{"compound": "AlGaO3", "space_group": "No. 148", "system": "-1.5% biaxial strain in the (0001) plane", "method": "HSE06@PBE", "calculated band gap Eg [eV]": 5.74, "observed": "AlGaO3 (alloy, R-3c): band gap 6.45 eV (film, XPS energy-loss onset)"}
{"compound": "half-Heusler CoNbSb", "system": "+2.4% biaxial strain in the (001) plane", "method": "PBEsol", "remark": "doubtful: the average over energy may be far from the value at the Fermi level itself, and can even change the other way", "density of electronic states g(E) within roughly 0.2 eV on either side of the Fermi level [states/eV per atom]": 1.577}
{"compound": "Mn3PrC2", "space_group": "No. 191", "method": "LDA", "largest local spin magnetic moment μ_spin [μ_B]": 0.000}
{"compound": "Ge2N2O", "space_group": "Cmc21", "system": "+0.8% biaxial strain in the (001) plane", "method": "PET-OMat-S (machine-learned potential)", "volume [A^3/atom]": 14.5, "observed": "unstrained Ge2N2O (Cmc21): volume 13.68 Å³/atom (diffraction)"}